(110) zinc blende cadmium telluride surface, thickness t = 11.3 Å; PBE; ionisation energy: 5.28 eV; vs expt.: ionisation energy 5.8 eV ((110) face)